{"compound": "ScVO4", "space_group": "Cmcm, no. 63", "method": "r2SCAN", "Sc-projected ⟨ω_ph⟩ [cm-1]": 252, "V-projected ⟨ω_ph⟩ [cm-1]": 420, "O-projected ⟨ω_ph⟩ [cm-1]": 440}
{"compound": "LaInTe2", "space_group": "Amm2, no. 38", "method": "r2SCAN+rVV10", "La-projected ⟨ω_ph⟩ [cm-1]": 103, "In-projected ⟨ω_ph⟩ [cm-1]": 87, "Te-projected ⟨ω_ph⟩ [cm-1]": 97}
{"compound": "ErV2Al20", "space_group": "Fd-3m, no. 227", "method": "r2SCAN", "Er-projected ⟨ω_ph⟩ [cm-1]": 85, "V-projected ⟨ω_ph⟩ [cm-1]": 265, "Al-projected ⟨ω_ph⟩ [cm-1]": 247}
{"compound": "orthorhombic LiMgN", "method": "r2SCAN", "Li-projected ⟨ω_ph⟩ [cm-1]": 431, "Mg-projected ⟨ω_ph⟩ [cm-1]": 336, "N-projected ⟨ω_ph⟩ [cm-1]": 451}
{"compound": "Ba2MgGa2As4", "space_group": "C2/m, no. 12", "method": "r2SCAN+rVV10", "arithmetic mean of the phonon frequencies [cm-1]": 134, "Debye temperature from the mean phonon frequency [K]": 258, "widest phononic band gap [cm-1]": 8, "zero-point energy [meV per atom]": 25.0, "isochoric specific heat capacity (298 K) [kJ/(kg K)]": 0.292}
{"compound": "Rh2(SeO3)3", "space_group": "P63/m, no. 176", "method": "r2SCAN", "Rh-projected ⟨ω_ph⟩ [cm-1]": 244, "Se-projected ⟨ω_ph⟩ [cm-1]": 259, "O-projected ⟨ω_ph⟩ [cm-1]": 452}
{"compound": "CaAgAs", "space_group": "Pnma, no. 62", "method": "r2SCAN", "arithmetic mean of the phonon frequencies [cm-1]": 132, "Debye temperature from the mean phonon frequency [K]": 254, "widest phononic band gap [cm-1]": 0, "zero-point energy [meV per atom]": 24.6, "isochoric specific heat capacity (298 K) [kJ/(kg K)]": 0.323, "experimental value": "CaAgAs (P-62m): Debye temperature 278 K (single crystal, calorimetric, low-temperature Cp/T fit with T^3 and T^5 terms)"}
{"compound": "La2CuInS5", "space_group": "Pnma, no. 62", "method": "r2SCAN", "La-projected ⟨ω_ph⟩ [cm-1]": 110, "Cu-projected ⟨ω_ph⟩ [cm-1]": 109, "In-projected ⟨ω_ph⟩ [cm-1]": 113, "S-projected ⟨ω_ph⟩ [cm-1]": 228}
{"compound": "SnSiO3", "space_group": "R-3, no. 148", "method": "r2SCAN+rVV10", "Sn-projected ⟨ω_ph⟩ [cm-1]": 143, "Si-projected ⟨ω_ph⟩ [cm-1]": 519, "O-projected ⟨ω_ph⟩ [cm-1]": 539}
{"compound": "Zn3(AsO4)2", "space_group": "P21/c", "method": "r2SCAN", "Zn-projected ⟨ω_ph⟩ [cm-1]": 174, "As-projected ⟨ω_ph⟩ [cm-1]": 330, "O-projected ⟨ω_ph⟩ [cm-1]": 462}
{"compound": "ZnSe2O5", "space_group": "Pbcn", "method": "r2SCAN", "Zn-projected ⟨ω_ph⟩ [cm-1]": 160, "Se-projected ⟨ω_ph⟩ [cm-1]": 249, "O-projected ⟨ω_ph⟩ [cm-1]": 417}
{"compound": "Sr2YPtO6", "space_group": "P21/c", "method": "r2SCAN", "arithmetic mean of the phonon frequencies [cm-1]": 297, "Debye temperature from the mean phonon frequency [K]": 570, "widest phononic band gap [cm-1]": 124, "zero-point energy [meV per atom]": 55.3, "isochoric specific heat capacity (298 K) [kJ/(kg K)]": 0.368}
{"compound": "BaSrRhO3", "space_group": "C2/m, no. 12", "method": "r2SCAN", "arithmetic mean of the phonon frequencies [cm-1]": 247, "Debye temperature from the mean phonon frequency [K]": 473, "widest phononic band gap [cm-1]": 109, "zero-point energy [meV per atom]": 45.8, "isochoric specific heat capacity (298 K) [kJ/(kg K)]": 0.346}
{"compound": "KIn(TeO3)2", "space_group": "Pnma, no. 62", "method": "r2SCAN", "K-projected ⟨ω_ph⟩ [cm-1]": 130, "In-projected ⟨ω_ph⟩ [cm-1]": 167, "Te-projected ⟨ω_ph⟩ [cm-1]": 180, "O-projected ⟨ω_ph⟩ [cm-1]": 409}
{"compound": "TlMo2O2Cl7", "space_group": "Pmmn, no. 59", "method": "r2SCAN+U+rVV10", "Tl-projected ⟨ω_ph⟩ [cm-1]": 34, "Mo-projected ⟨ω_ph⟩ [cm-1]": 213, "O-projected ⟨ω_ph⟩ [cm-1]": 432, "Cl-projected ⟨ω_ph⟩ [cm-1]": 183}
{"compound": "RbBa4Sb3O", "space_group": "I4/mcm, no. 140", "method": "r2SCAN+rVV10", "Rb-projected ⟨ω_ph⟩ [cm-1]": 77, "Ba-projected ⟨ω_ph⟩ [cm-1]": 83, "Sb-projected ⟨ω_ph⟩ [cm-1]": 89, "O-projected ⟨ω_ph⟩ [cm-1]": 275}
{"compound": "PbBi2S4", "space_group": "Pnma, no. 62", "method": "r2SCAN+rVV10", "Pb-projected ⟨ω_ph⟩ [cm-1]": 55, "Bi-projected ⟨ω_ph⟩ [cm-1]": 73, "S-projected ⟨ω_ph⟩ [cm-1]": 194}
{"compound": "TlDySe2", "space_group": "R-3m, no. 166", "method": "r2SCAN+rVV10", "Tl-projected ⟨ω_ph⟩ [cm-1]": 44, "Dy-projected ⟨ω_ph⟩ [cm-1]": 102, "Se-projected ⟨ω_ph⟩ [cm-1]": 131}
{"compound": "MgCrV(PO4)2F2", "space_group": "P-1, no. 2", "method": "r2SCAN+U", "Mg-projected ⟨ω_ph⟩ [cm-1]": 329, "Cr-projected ⟨ω_ph⟩ [cm-1]": 330, "V-projected ⟨ω_ph⟩ [cm-1]": 300, "P-projected ⟨ω_ph⟩ [cm-1]": 649, "O-projected ⟨ω_ph⟩ [cm-1]": 524, "F-projected ⟨ω_ph⟩ [cm-1]": 337}
{"compound": "MgF2", "space_group": "I41/amd", "method": "r2SCAN", "Mg-projected ⟨ω_ph⟩ [cm-1]": 354, "F-projected ⟨ω_ph⟩ [cm-1]": 309}
{"compound": "ordered BaTe0.75Se0.25", "space_group": "Pmmm, no. 47", "method": "r2SCAN+rVV10", "Ba-projected ⟨ω_ph⟩ [cm-1]": 82, "Te-projected ⟨ω_ph⟩ [cm-1]": 85, "Se-projected ⟨ω_ph⟩ [cm-1]": 95}
{"compound": "In3ZrF7", "space_group": "P1, no. 1", "method": "r2SCAN+rVV10", "In-projected ⟨ω_ph⟩ [cm-1]": 73, "Zr-projected ⟨ω_ph⟩ [cm-1]": 224, "F-projected ⟨ω_ph⟩ [cm-1]": 235}
{"compound": "MoP", "space_group": "I41md, no. 109", "method": "r2SCAN", "Mo-projected ⟨ω_ph⟩ [cm-1]": 206, "P-projected ⟨ω_ph⟩ [cm-1]": 346}
{"compound": "Ba5Ir2O10", "space_group": "C2221, no. 20", "method": "r2SCAN", "arithmetic mean of the phonon frequencies [cm-1]": 261, "Debye temperature from the mean phonon frequency [K]": 501, "widest phononic band gap [cm-1]": 33, "zero-point energy [meV per atom]": 48.6, "isochoric specific heat capacity (298 K) [kJ/(kg K)]": 0.291}
{"compound": "CuAlTe2", "space_group": "I-42d", "method": "r2SCAN+rVV10", "Cu-projected ⟨ω_ph⟩ [cm-1]": 126, "Al-projected ⟨ω_ph⟩ [cm-1]": 283, "Te-projected ⟨ω_ph⟩ [cm-1]": 117}
{"compound": "BaLa2RuO7", "space_group": "P21/c, no. 14", "method": "r2SCAN", "arithmetic mean of the phonon frequencies [cm-1]": 290, "Debye temperature from the mean phonon frequency [K]": 556, "widest phononic band gap [cm-1]": 18, "zero-point energy [meV per atom]": 53.9, "isochoric specific heat capacity (298 K) [kJ/(kg K)]": 0.361}
{"compound": "Na2ZnS2", "space_group": "Ibam", "method": "r2SCAN", "Na-projected ⟨ω_ph⟩ [cm-1]": 144, "Zn-projected ⟨ω_ph⟩ [cm-1]": 148, "S-projected ⟨ω_ph⟩ [cm-1]": 211}
{"compound": "spinel Y2MgTe4", "method": "r2SCAN+rVV10", "Y-projected ⟨ω_ph⟩ [cm-1]": 131, "Mg-projected ⟨ω_ph⟩ [cm-1]": 214, "Te-projected ⟨ω_ph⟩ [cm-1]": 97}
{"compound": "Ba(ClO4)2·3H2O", "space_group": "P63/m, no. 176", "method": "r2SCAN", "Ba-projected ⟨ω_ph⟩ [cm-1]": 73, "H-projected ⟨ω_ph⟩ [cm-1]": 1654, "Cl-projected ⟨ω_ph⟩ [cm-1]": 651, "O-projected ⟨ω_ph⟩ [cm-1]": 450}
{"compound": "MgHf2O5", "space_group": "Cmcm, no. 63", "method": "r2SCAN", "Mg-projected ⟨ω_ph⟩ [cm-1]": 304, "Hf-projected ⟨ω_ph⟩ [cm-1]": 170, "O-projected ⟨ω_ph⟩ [cm-1]": 450}
{"compound": "defect chalcopyrite HgAl2Se4", "space_group": "I-4", "method": "r2SCAN", "Hg-projected ⟨ω_ph⟩ [cm-1]": 60, "Al-projected ⟨ω_ph⟩ [cm-1]": 309, "Se-projected ⟨ω_ph⟩ [cm-1]": 147}
{"compound": "MgCdPu2O8", "space_group": "Cmmm", "method": "r2SCAN", "Mg-projected ⟨ω_ph⟩ [cm-1]": 267, "Cd-projected ⟨ω_ph⟩ [cm-1]": 134, "Pu-projected ⟨ω_ph⟩ [cm-1]": 159, "O-projected ⟨ω_ph⟩ [cm-1]": 381}